Calculated properties

* Li8GeO6 (P6_3cm): LDA density ρ 2.820 g cm⁻³, average nearest-neighbor distance 1.852 Å, unit cell dimension a 5.386 Å, lattice constant c 10.51 Å, average of the 4 shortest interatomic distances from the Ge site 1.754 Å; vs lab value: a = 5.501, c = 10.722 Å (diffraction)
* TaWAl10 (P312): PBEsol (remark: doubtful) DOS within ~0.4 eV of EF 0.294 states/eV per atom
* RuPt3GeSi3 (Pm): PET-OMat-S (machine-learned potential) minimum optical phonon frequency ω_min at the Γ point (imaginary modes negative) 46.35 cm-1
* Ir2TlSi2 (P-3m1): optB86b-vdW (remark: doubtful: it includes the strain energy of another functional's geometry) ΔEf 0.05 eV/atom
* Li2NiIn (F-43m), under biaxial strain of -1.2% in the (111) plane: r2SCAN DOS within ~0.2 eV of EF 0.433 states/eV per atom, mean Fermi speed 7.256 10⁵ m/s
* Mg3GaN (Pm-3m): r2SCAN DOS within ~0.2 eV of EF 0.275 states/eV per atom, isotropic shear modulus μ (Hill approximation) 60.56 GPa, VRH-averaged elastic modulus E 146.4 GPa, single-crystal elastic constant C11 147.4 GPa, single-crystal elastic constant C12 52.07 GPa, single-crystal elastic constant C44 71.09 GPa
* TaW2MoS8 (Pmm2), shear strain of +2.25% between the [100] and [001] directions: GFN1-xTB (tight binding) DOS within ~0.4 eV of EF 0.280 states/eV per atom, total energy per atom referenced to zero strain 1.802 meV/atom, τ 1.523 GPa
* MnZrO3 (R3c), under biaxial strain of -2% in the (0001) plane: PBE (remark: doubtful) electron effective mass m* 1.75 m_e
* InGa4AlN6 (R3): PET-OMat-S+D3(BJ) (machine-learned potential) ΔEf -0.66 eV/atom
* Al2B3N5 (Cm): HSE06 calculated band-gap energy 3.80 eV
* SrBiSbO6 (P312), at a pressure of 15 GPa: PBEsol static dielectric constant ε0 12.2
* Sn3GeSi2N8 (Pm): SevenNet-0 (machine-learned potential) isotropic shear modulus μ (Hill approximation) 44.16 GPa, VRH-averaged elastic modulus E 117.6 GPa, isotropic Poisson ratio (VRH) 0.332, Vickers hardness HV from an empirical formula 6.668 GPa, longitudinal wave velocity of the polycrystalline aggregate 5.900 km s⁻¹, shear sound speed (polycrystalline) 2.961 km s⁻¹
* AlSc3O6 (R3), uniaxial [0001] strain of -3%: PET-MAD-S 1.6 (machine-learned potential) V/N 10.6 Å^3/atom
* CuAsS2 (P-4m2), using the CuAsSe2 cell parameters: LDA DOS within ~0.2 eV of EF 0.412 states/eV per atom, mean Fermi speed 3.043 10⁵ m/s
* Nb6PtAl (Pm-3): PBE (remark: doubtful: it includes the strain energy of another functional's geometry) ΔEf -0.30 eV/atom
* BaCaTi2O6 (Pm), at a pressure of 12 GPa: PBEsol distance from titanium to the furthest atom in its first coordination sphere 1.981 Å, volume change -6.473 %